First-principles data

HSE06+D3(BJ) predicts that trigonal Ta2WS4Se2 [P3m1] has a mean density of states in a window of roughly ±0.2 eV centred on E_F of 0.457 states/eV per atom.

PBEsol predicts that tetragonal CuAl8 [I4/mmm] has a mean density of states in a window of roughly ±0.2 eV centred on E_F of 0.323 states/eV per atom, a modulus of rigidity (Hill average) of 46.84 GPa, a Hill-averaged Young's modulus of 119.9 GPa, a second-order elastic constant C11 of 158.0 GPa, a second-order elastic constant C12 of 58.67 GPa and a second-order elastic constant C13 of 58.03 GPa.

optB88-vdW gives tetragonal ordered MgHf0.5Zr0.5CoGa [P-4m2] (fixed Mg2HfZrRh2Ga2 cell) a mean density of states in a window of roughly ±0.2 eV centred on E_F of 0.733 states/eV per atom, an electron spin polarization in an energy window around E_F of -20.44 % and a largest local spin magnetic moment μ_spin of 0.846 Bohr magnetons.

Measurements on unstrained CrB2 (hexagonal C32 (AlB2-type), P6/mmm) find an ordered moment of 0.5 μB (single crystal, for Cr, neutron scattering). HSE06 gives AlB2-type CrB2 [P6/mmm] (+2% biaxial strain in the (0001) plane) a mean density of states in a window of roughly ±0.2 eV centred on E_F of 0.178 states/eV per atom, an electron spin polarization in an energy window around E_F of 5.51 % and a largest local spin magnetic moment μ_spin of 2.517 Bohr magnetons.